At the hybrid DFT (HSE06) level, Mn₂Cl₂BrI (R3m, no. 160) (+1% uniaxial strain along [0001]) shows a net magnetic moment of 1.67 μB/atom.

At the DFT (r2SCAN) level, L12 FePd3 (Pm-3m) (at 5 GPa) shows a net magnetic moment of 1.10 μB/atom. Measurements on FePd3 (Cu3Au type, Pm-3m) at ambient pressure find a saturation moment per atom of 1.1 μB (atomically ordered, low temperature).

According to PET-OMat-S+D3(BJ) (machine-learned potential), carbon dioxide-III (Cmce, no. 64) (at 2 GPa) has a volume of 12.9 Å³/atom. As measured, CO2 (Pa-3) at ambient pressure has a volume of 14.82 Å³/atom (150 K, diffraction).

At the r2SCAN+rVV10 level, PtCo₃Fe₂ (P-3m1, no. 164) shows a density of states within about 0.2 eV of the Fermi level of 0.750 states/eV per atom, a spin polarisation near the Fermi level of -66.42 % and a largest spin moment on one atom of 2.906 μB.

At the MACE-MPA-0 (machine-learned potential) level, Zr₇HfC₄O (R3m, no. 160) shows a bulk modulus of 152 GPa.

At the DFT-LDA level, C8H8Br4 (P21/c) (+0.75% biaxial strain in the (001) plane) shows a theoretical smallest direct gap of 3.359 eV.

According to hybrid DFT (HSE06), CrIr2Te4 (C2/m) has a theoretical band gap of 0.00 eV.

At the DFT (r2SCAN) level, Cu₅Ta (P-62m, no. 189) shows a reflectance at 589 nm of 53.10 %, a refractive index at 589 nm of 3.462, an extinction coefficient at 589 nm of 3.101 and an extinction coefficient at 193 nm of 1.906.

According to DFT (PBEsol), La2FeTiSe6 (Fm-3m) has a volume of 22.3 Å³/atom.

According to DFT (PBEsol), ZnCa (P4/mmm, no. 123) has a volume of 23.6 Å³/atom.

At the DFT (PBEsol) level, TiIn3C3 (P63/mmc) shows a bulk modulus of 109 GPa.

According to r2SCAN+SOC, WHfTe4 (Cm) (remark: doubtful: it includes the strain energy of another functional's geometry) has a formation energy of -0.35 eV/atom.

According to r2SCAN+rVV10, NiTiSi₄ (F222, no. 22) has a volume of 13.0 Å³/atom.

At the DFT (PBEsol) level, CoPtMo (P2₁/m, no. 11) shows a theoretical band gap of 0.00 eV.

According to MACE-MPA-0 (machine-learned potential), ZnCdSr₂O₂Te₂ (P3m1, no. 156) (remark: without LO-TO splitting) has a highest zone-center phonon frequency of 522 cm-1.

At the rev-vdW-DF2 level, PtZr₂HfS₈ (P2/m, no. 10) (remark: doubtful) shows a mean electron effective mass of 0.82 m_e.